{"compound": "SrZnSb", "space_group": "P63/mmc", "method": "r2SCAN+rVV10", "mean atomic volume [Å3/atom]": 27}
{"compound": "Na2CuSnCl6 (sodium copper tin chloride)", "space_group": "R3", "method": "PET-MAD-S 1.6 (machine-learned potential)", "mean atomic volume [Å3/atom]": 24}
{"compound": "Al1 Ga1 N5 Sb3", "space_group": "R3m", "method": "r2SCAN meta-GGA", "mean atomic volume [Å3/atom]": 15}
{"compound": "MnPtBr6 (manganese platinum bromide)", "space_group": "R-3", "method": "HSE06 hybrid DFT", "remark": "not the ground state", "mean atomic volume [Å3/atom]": 27}
{"compound": "YWO4 (yttrium tungsten oxide)", "space_group": "Cmmm", "method": "r2SCAN meta-GGA", "mean atomic volume [Å3/atom]": 13}
{"compound": "Na3InCl6", "space_group": "R-3", "method": "DFT (PBEsol)", "mean atomic volume [Å3/atom]": 25}
{"compound": "Rh-Ga compound Rh3Ga", "space_group": "Pm-3m", "method": "MS0", "mean atomic volume [Å3/atom]": 14}
{"compound": "HgZnSe2", "space_group": "P-4m2", "system": "at 3 GPa", "method": "Stillinger-Weber (force field)", "mean atomic volume [Å3/atom]": 24}
{"compound": "CsCl-type MnPd", "method": "r2SCAN meta-GGA", "remark": "not the ground state", "mean atomic volume [Å3/atom]": 15, "experiment": "volume = 15.63 Å³/atom (diffraction)"}
{"compound": "RuPd2NiGe2 (ruthenium palladium nickel germanide)", "space_group": "P-4m2", "system": "uniaxial strain ∥ [001]: +0.5%", "method": "SOGGA", "mean atomic volume [Å3/atom]": 14}
{"compound": "Pt1 S2 Se4 Ti2", "space_group": "P3m1", "method": "r2SCAN+rVV10", "mean atomic volume [Å3/atom]": 21}
{"compound": "Cs1 F1 H2 Sr1", "space_group": "P4/mmm", "system": "1 GPa", "method": "DFT (PBEsol)", "mean atomic volume [Å3/atom]": 21}
{"compound": "Pt-Cu-Al compound PtCu2Al", "space_group": "F-43m", "method": "r2SCAN meta-GGA", "mean atomic volume [Å3/atom]": 13}
{"compound": "HgPtCl6 (mercury platinum chloride)", "space_group": "C2/m", "system": "uniaxial strain ∥ [001]: -1.5%", "method": "rVV10", "mean atomic volume [Å3/atom]": 25}
{"compound": "Al6 As5 P1", "space_group": "C222", "system": "+0.75% equibiaxial strain in (001)", "method": "OFR2", "mean atomic volume [Å3/atom]": 22}
{"compound": "LiNbO2 (lithium niobium oxide)", "space_group": "P63/mmc", "system": "uniaxial strain ∥ [11-20]: +3%", "method": "PET-MAD-S 1.6+D3(BJ) (machine-learned potential)", "mean atomic volume [Å3/atom]": 10, "experiment": "unstrained LiNbO2 (P63/mmc): volume = 9.66 Å³/atom (diffraction)"}